At the r2SCAN meta-GGA level, NaAgSiF₆ (P321, #150) shows a calculated E_g (direct) of 3.54 eV.
At the HSE06 hybrid DFT level, LiGa2AsS2 (I-4m2) shows a calculated E_g (direct) of 2.02 eV.
At the HSE06 hybrid DFT level, MgZn3O4 (Cm) shows a calculated E_g (direct) of 3.08 eV. In experiments on MgZn3O4 (alloy, P63mc), the band gap is 3.83 eV (film, optical absorption).
According to HSE06 hybrid DFT, Tl₂SrAs₂O₇ (C2, #5) has a calculated E_g (direct) of 4.84 eV.
According to HSE06 hybrid DFT, Rb₂PbSn (C2/c, #15) has a calculated E_g (direct) of 1.23 eV.
At the r2SCAN+U level, CuMgSiO₄ (P4₂/m, #84) shows a calculated E_g (direct) of 3.13 eV.
At the r2SCAN+rVV10 level, SnSi2O5 (P21/c) shows a calculated E_g (direct) of 3.56 eV.
According to HSE06 hybrid DFT, BaZrN2 (I-42d) has a calculated E_g (direct) of 3.14 eV. Experimentally, BaZrN2 (P4/nmm) has a smallest direct gap of 1.99 eV (298 K, diffuse reflectance).
At the HSE06 hybrid DFT level, MgCo₂O₃ (Cmmm, #65) shows a calculated E_g (direct) of 4.02 eV and a calculated density of 5.55 g/cm³.
At the HSE06 hybrid DFT level, FeCrS₃ (R3c, #161) shows a calculated E_g (direct) of 1.69 eV.
According to r2SCAN meta-GGA, Li₆LaAs₃ (P1, #1) has a calculated E_g (direct) of 1.66 eV.
According to HSE06 hybrid DFT, Pb₂TcO₄ (P4₂/mbc, #135) has a calculated E_g (direct) of 2.08 eV.
At the HSE06 hybrid DFT level, Bi14Fe12MoO42 (C2) shows a calculated E_g (direct) of 2.68 eV.
According to r2SCAN meta-GGA, Sc₂WO₅ (C2/m, #12) has a calculated E_g (direct) of 0.24 eV.
At the r2SCAN+rVV10 level, perfluoromethane (CF₄) (C2/c, #15) shows a calculated E_g (direct) of 10.57 eV.
According to HSE06 hybrid DFT, Ba₂V₃(PF₆)F₁₈ (R-3, #148) has a calculated E_g (direct) of 5.07 eV, a calculated density of 1.41 g/cm³ and an energy relative to the most stable decomposition products of 22 meV per atom.
According to HSE06 hybrid DFT, CuGa2PS2 (I-4m2) has a calculated E_g (direct) of 1.63 eV.
According to r2SCANh, Tl₂HgO₂ (C2/m, #12) has a calculated E_g (direct) of 2.24 eV, a bandgap calculated with spin–orbit coupling (SOC) of 1.89 eV, a calculated density of 9.19 g/cm³ and an energy relative to the most stable decomposition products of 83 meV per atom.
According to HSE06 hybrid DFT, Th₂WSiN₆ (R-3, #148) has a calculated E_g (direct) of 1.76 eV.
At the r2SCAN+rVV10 level, molybdenum dinitride (MoN₂) (P6₃/mmc, #194) shows a calculated E_g (direct) of 1.32 eV.
At the r2SCAN+U level, Cu₂CoScO₅ (Cc, #9) shows a calculated E_g (direct) of 0.57 eV.
According to r2SCAN+rVV10, LaBiSnS₅ (Pmc2₁, #26) has a calculated E_g (direct) of 0.56 eV.
According to r2SCAN meta-GGA, K₂ReCl₂F₄ (Cmc2₁, #36) has a calculated E_g (direct) of 2.07 eV.
According to r2SCANh, BiNbReO₆ (R3, #146) has a calculated E_g (direct) of 1.73 eV, a calculated density of 7.79 g/cm³ and an energy relative to the most stable decomposition products of 161 meV per atom.
At the HSE06 hybrid DFT level, CrMoO₃ (R-3, #148) shows a calculated E_g (direct) of 2.60 eV and a calculated density of 6.28 g/cm³.
According to r2SCAN+rVV10, AgAuRu2Se5 (Pca21) has a calculated E_g (direct) of 0.23 eV.
According to r2SCAN+rVV10, Cd₄AlPTe₄ (F-43m, #216) has a calculated E_g (direct) of 1.73 eV.
According to HSE06 hybrid DFT, V₂MoO₈ (P-1, #2) has a calculated E_g (direct) of 3.01 eV.
At the HSE06 hybrid DFT level, N₂S₃Cl (C2/m, #12) shows a calculated E_g (direct) of 1.70 eV.
According to HSE06 hybrid DFT, Cu2MgSiTe3S (Cm) has a calculated E_g (direct) of 1.75 eV and a bandgap calculated with spin–orbit coupling (SOC) of 1.60 eV.
At the HSE06 hybrid DFT level, CaLaCu₂O₄ (Pmma, #51) shows a calculated E_g (direct) of 2.70 eV, a calculated density of 5.20 g/cm³ and an energy relative to the most stable decomposition products of 131 meV per atom.
According to HSE06 hybrid DFT, Mg₂P₂O₆·10H₂O (Cm, #8) has a calculated E_g (direct) of 6.15 eV.